Computed values

MgCdSn2O6 [R3]; LDA; calculated band gap: 1.5 eV
trigonal Ca2NF [P-3m1, no. 164]; PBE+D3(BJ); calculated band gap: 1.8 eV
Zr2S3Se [P3m1]; r²SCAN; calculated band gap: 0.7 eV
rock salt AlN; GW (G₀W₀@PBE); calculated band gap: 6.0 eV; vs measured: AlN (wurtzite, P63mc): band gap = 6.3 eV (298 K)
2H-SnS2 [P-3m1], +1.6% biaxial strain in the (0001) plane; B3LYP; calculated band gap: 2.3 eV; vs measured: unstrained SnS2 (P-3m1): band gap = 2.17 eV
trigonal Ge5Si3 [P3m1, no. 156]; HSE06@PBE; calculated band gap: 0.7 eV
GeScSbTe4, atomically thin sheet; HSE; calculated band gap: 1.1 eV
tetragonal MnFe [P4/mmm, no. 123]; LDA (remark: doubtful); calculated band gap: 0.0 eV
monoclinic In2O3 [C2/m, no. 12]; HSE06@PBE; calculated band gap: 2.4 eV; vs measured: In2O3 (bixbyite, Ia-3): optical gap = 3.71 eV
tetragonal Au2ZnGeS4 [I-42m, no. 121], on the lattice of Au2ZnSnS4; r²SCAN; calculated band gap: 0.0 eV
orthorhombic Re2FeCu [Pmm2, no. 25]; GGA-PBE; calculated band gap: 0.0 eV
cubic VRh3 [Pm-3m, no. 221], +1.6% uniaxial strain along [001]; LDA; calculated band gap: 0.0 eV
cubic Cs2LiGaCl6 [Fm-3m, no. 225], at 4 GPa; WC; calculated band gap: 2.6 eV
alpha-cristobalite SiO2 [P41212], -1.5% uniaxial strain along [001]; GGA-PBEsol; calculated band gap: 5.9 eV; vs measured: unstrained SiO2 (amorphous): band gap = 8.9 eV (approximate)
trigonal CaZn2Sb2 [P-3m1, no. 164], at 6 GPa; GGA-PBEsol; calculated band gap: 0.0 eV; vs measured: CaZn2Sb2 (P-3m1) at ambient pressure: band gap = 0.26 eV (polycrystal, thermal gap from the Seebeck maximum)
RuNiI6, atomically thin sheet; GGA-PBEsol (remark: doubtful: the gap is so narrow that the bands may be crossed or inverted); calculated band gap: 0.1 eV
rhombohedral MnBi2Se2Te2 [R3m, no. 160]; LDA; calculated band gap: 0.5 eV
Y2Sc2Al3N7 [R-3m], +3.6% biaxial strain in the (0001) plane, other dimensions held; LDA; calculated band gap: 0.4 eV
trigonal MgZnO2 [P3m1, no. 156], -3% uniaxial strain along [0001]; GLLB-SC; calculated band gap: 4.0 eV; vs measured: MgZnO2 (alloy, P63mc): band gap = 4.5 eV (film)
tetragonal FeCoPtNi5 [P4/mmm, no. 123], -2.4% uniaxial strain along [110]; GGA-PBE; calculated band gap: 0.0 eV
monoclinic Mg3Cd4HgS8 [Pm, no. 6], on the lattice of Mg3Cd4HgSe8; revPBE; calculated band gap: 1.3 eV
monoclinic Pt2GeSi [Cm, no. 8]; rev-vdW-DF2; calculated band gap: 0.0 eV
trigonal Mo4S5Se3 [P3m1, no. 156], +2% biaxial strain in the (0001) plane, other dimensions held; HSE06@PBE; calculated band gap: 0.7 eV
covellite CuS, +2.4% uniaxial strain along [0001]; revPBE; calculated band gap: 0.0 eV